DFT results

| compound | space group | system | measured | method | result |
|---|---|---|---|---|---|
| ordered Sn0.125Si0.875 | Cm | - | - | PET-OMAD-S (machine-learned potential) | enthalpy of formation 0.1 eV/atom |
| rhombohedral BaTiO3 | R3m | +1.5% biaxial strain in the (0001) plane | unstrained BaTiO3 (R3m): volume = 12.84 Å³/atom (diffraction) | GGA-PBEsol | mean atomic volume 13 Å^3/atom |